| Crystal | Symmetry | System | Functional | Result | measured |
|---|---|---|---|---|---|
| hexagonal perovskite BaNiO₃ | - | - | r²SCAN+rVV10 | volume 13.0 Å^3/atom | volume 13.20 Å³/atom (diffraction) |
| A-site-ordered perovskite SrCu₃Ru₄O₁₂ | - | - | r2SCAN meta-GGA | density 7.04 g/cm^3; energy above the lowest-energy combination of other phases -1 meV atom⁻¹; atomization energy per atom 4.92 eV atom⁻¹; DOS(EF) 0.31 per eV per atom | - |
| BaGaBi₂ | C2/c | - | r2SCAN meta-GGA | density 7.75 g/cm^3; energy above the lowest-energy combination of other phases 54 meV atom⁻¹; atomization energy per atom 2.94 eV atom⁻¹; DOS(EF) 0.42 per eV per atom | - |
| ZrMn₂(101̄2) surface | P6₃/mmc | - | r2SCAN meta-GGA | γ_surf 2.10 J/m² | - |
| GaAlCl₄ | Pnna | - | r²SCAN+rVV10 | volume 26.2 Å^3/atom | - |
| FeCoGe₄ | P4/nmm | - | r2SCAN meta-GGA | volume 15.8 Å^3/atom | - |
| Cu2Ta4O11 | C2/c | compare: mixture | DFT-LDA | V_LDA 11.93 Å^3/atom; formation energy in the local density approximation -2.673 eV atom⁻¹ | - |
| AgCuCdSiTe₄ | I4̄ | Sb_Si defect | the study of a defect (r²SCAN+rVV10, against HSE06's band edges) | defect formation energy E_f (EF at midgap, most favorable chemical potentials) 1.14 eV | - |